tetragonal SiS2 (space group I-42d) (-1.5% uniaxial strain along [100]) was studied in r2SCAN meta-GGA, where its wavenumber of the lowest-lying optical phonon at the Brillouin zone centre (negative if imaginary) equals 124.7 cm-1.

zinc blende ZnS (space group F-43m) (ε_[111] = +1.6%, uniaxial) was studied in GGA-PBEsol, where its wavenumber of the lowest-lying optical phonon at the Brillouin zone centre (negative if imaginary) equals 272.7 cm-1, its average high-frequency dielectric constant equals 6.073, its static refractive index n(0) averaged over directions equals 2.464 and its birefringence Δn (n_e − n_o) equals 0.022. Experimentally, unstrained ZnS (F-43m) has an electronic permittivity of 5.13. Experimentally, unstrained ZnS (wurtzite, P63mc) has a size of the birefringence of 0.004 (single crystal, at 1400 nm). Experimentally, unstrained ZnS (β, F-43m) has a refractive index of 2.4.

TiSiC2 (space group P3m1) (+2% biaxial strain in (0001), no Poisson relaxation) was studied in r2SCAN meta-GGA, where its wavenumber of the lowest-lying optical phonon at the Brillouin zone centre (negative if imaginary) equals 78.75 cm-1, its average high-frequency dielectric constant equals 11.22 and its static refractive index n(0) averaged over directions equals 3.349.

Within GGA-PBEsol, CaMgS2 (calcium magnesium sulfide) (space group R-3m) is found to have a wavenumber of the lowest-lying optical phonon at the Brillouin zone centre (negative if imaginary) of 175.1 cm-1.

Within GGA-PBEsol, In5AlP6 (space group P-4m2) (at 6 GPa) is found to have a wavenumber of the lowest-lying optical phonon at the Brillouin zone centre (negative if imaginary) of 43.94 cm-1.

ordered Sc0.8Al0.2N (space group R-3m) was studied in GGA-PBE, where its wavenumber of the lowest-lying optical phonon at the Brillouin zone centre (negative if imaginary) equals 121.2 cm-1.

Al4Ga4P7Sb (space group Pm) was studied in PET-MAD-S 1.6 (machine-learned potential), where its wavenumber of the lowest-lying optical phonon at the Brillouin zone centre (negative if imaginary) equals 52.70 cm-1.

Within GGA-PBEsol, AlGa3P4 (space group P-43m) is found to have a wavenumber of the lowest-lying optical phonon at the Brillouin zone centre (negative if imaginary) of 96.32 cm-1, an average high-frequency dielectric constant of 10.02, a static refractive index n(0) averaged over directions of 3.165 and a birefringence Δn (n_e − n_o) of 0.000.

Within PET-MAD-S 1.6 (machine-learned potential), Zn3STe2 (space group I4/mmm) is found to have a wavenumber of the lowest-lying optical phonon at the Brillouin zone centre (negative if imaginary) of -131.8 cm-1.

Within r2SCAN+rVV10, RbKAl2Cl8 (rubidium potassium aluminum chloride) (space group Cmmm) is found to have a wavenumber of the lowest-lying optical phonon at the Brillouin zone centre (negative if imaginary) of -64.78 cm-1.

Ta3VO10 (tantalum vanadium oxide) (space group Pm) (+1.5% biaxial strain in (100), no Poisson relaxation) was studied in GGA-PBEsol, where its wavenumber of the lowest-lying optical phonon at the Brillouin zone centre (negative if imaginary) equals -176.8 cm-1.

Within GGA-PBE, a sheet of WSeTe (+1% biaxial strain in its plane) is found to have a wavenumber of the lowest-lying optical phonon at the Brillouin zone centre (negative if imaginary) of 135.4 cm-1.

tetragonal WSi2 (biaxial ε_∥ = -1.2%, (001) plane) was studied in GGA-PBE, where its wavenumber of the lowest-lying optical phonon at the Brillouin zone centre (negative if imaginary) equals 270.8 cm-1.

ZnCd3Se2Te2 (space group P3m1) (ε_[0001] = -3%, uniaxial) was studied in Stillinger-Weber (force field), where its wavenumber of the lowest-lying optical phonon at the Brillouin zone centre (negative if imaginary) equals 41.45 cm-1.

TiSnS4 (titanium tin sulfide) (space group Imma) was studied in GGA-PBE, where its wavenumber of the lowest-lying optical phonon at the Brillouin zone centre (negative if imaginary) equals -141.8 cm-1.

CuZnS2 (copper zinc sulfide) (space group C2/m) was studied in PET-OMat-S (machine-learned potential), where its wavenumber of the lowest-lying optical phonon at the Brillouin zone centre (negative if imaginary) equals -39.53 cm-1.

Within PET-MAD-S 1.6 (machine-learned potential), HfOS (space group P2_13) is found to have a wavenumber of the lowest-lying optical phonon at the Brillouin zone centre (negative if imaginary) of 107.3 cm-1.

Cd2Mn2O7 (cadmium manganese oxide) (space group Fd-3m) was studied in MACE-MPA-0 (machine-learned potential), where its wavenumber of the lowest-lying optical phonon at the Brillouin zone centre (negative if imaginary) equals 65.35 cm-1.

MnCd2Zn3O6 (manganese cadmium zinc oxide) (space group P3m1) was studied in PET-OMat-S (machine-learned potential), where its wavenumber of the lowest-lying optical phonon at the Brillouin zone centre (negative if imaginary) equals 36.49 cm-1.

Within PET-OMAD-S (machine-learned potential), In6MoO12 (indium molybdenum oxide) (space group R-3) is found to have a wavenumber of the lowest-lying optical phonon at the Brillouin zone centre (negative if imaginary) of 65.55 cm-1.

Within GGA-PBEsol, ScBN2 (space group P4/mmm) (at p = 6 GPa) is found to have a wavenumber of the lowest-lying optical phonon at the Brillouin zone centre (negative if imaginary) of -746.8 cm-1.

SiO2 (space group I41/amd) (-2.4% uniaxial strain along [100], other dimensions held) was studied in non-SCC DFTB (tight binding), where its wavenumber of the lowest-lying optical phonon at the Brillouin zone centre (negative if imaginary) equals 382.8 cm-1.

Within PET-MAD-S 1.6 (machine-learned potential), WCs2F4Cl2 (space group P4/mmm) (remark: doubtful: it relaxed to a cell whose proportions differ from the given one's by over 8%) is found to have a wavenumber of the lowest-lying optical phonon at the Brillouin zone centre (negative if imaginary) of 36.46 cm-1.

Within PET-MAD-S 1.6 (machine-learned potential), ordered Cs0.5Rb0.5F (space group P4/mmm) is found to have a wavenumber of the lowest-lying optical phonon at the Brillouin zone centre (negative if imaginary) of 46.72 cm-1.